First-principles data

At the r2SCAN+D4 level, GaB7N8 [Imm2] (under an applied pressure of 0.5 GPa) shows an atomic volume of 9.6 Å3/atom.
According to DFT (PBE), CdZnO2 [Cm] (uniaxially strained by -0.5% along [010]) has an a of 11.38 Å, a cell parameter along the b axis of 3.393 Å, a lattice parameter c of 6.031 Å, a volumetric mass density of 6.069 g/cc, a mean nearest-neighbour distance of 2.051 Å and a shortest O–X distance (X in the first shell) of 1.984 Å.
According to MACE-MPA-0+D3(BJ) (machine-learned potential), ZrSiO4 [I41md] has an atomic volume of 10.5 Å3/atom. Experimentally, ZrSiO4 (I41/amd) has a volume of 10.94 Å³/atom (diffraction).
According to mBJ, Ga3Al2N5 [I-4m2] (uniaxially strained by +2% along [100]) has a calculated direct gap Eg,dir of 3.292 eV. Measurements on Al0.4Ga0.6N (alloy, wurtzite, P63mc) find a band gap of 4.22 eV (film, 295 K, optical transmission).
At the DFT (PBEsol) level, SnGeSi8C10 [Pm] (+1.8% shear, axes [001] and [010]) shows an electron effective mass of 0.32 m_0.
At the PET-MAD-S 1.6 (machine-learned potential) level, cubic WO3 shows a B0 of 220 GPa. In experiments on WO3 (P21/c), the bulk modulus is 27 GPa.
At the GLLB-SC level, InAlN2 [P3m1] (uniaxially strained by -1% along [0001]) shows a calculated band gap Eg of 2.15 eV. In experiments on Al0.5In0.5N (alloy, wurtzite, P63mc), the optical gap is 2.56 eV (film, sputtered on sapphire, degenerate n-type 10^20-10^21 cm-3, Burstein-Moss shifted).
According to MACE-MPA-0 (machine-learned potential), Ti2SiGe [Pmmm] (ε = +1.6% along [100], all other strain components zero) has a strain energy of 2.128 meV/atom and a σ_uniaxial (tensile > 0) of 2.766 GPa.